GeHfO8Ti2 in C222 | DFT (PBE) | V/N 12.3 Å³ per atom
Hf3ZrC4 in Pm-3m | DFT (PBEsol) | V/N 12.3 Å³ per atom
AlSb | DFT (PBE) | V/N 30.1 Å³ per atom; vs measured: volume 28.86 Å³/atom (diffraction)
Al3As2In2P3 in Cm | MACE-MPA-0 (machine-learned potential) | V/N 23.8 Å³ per atom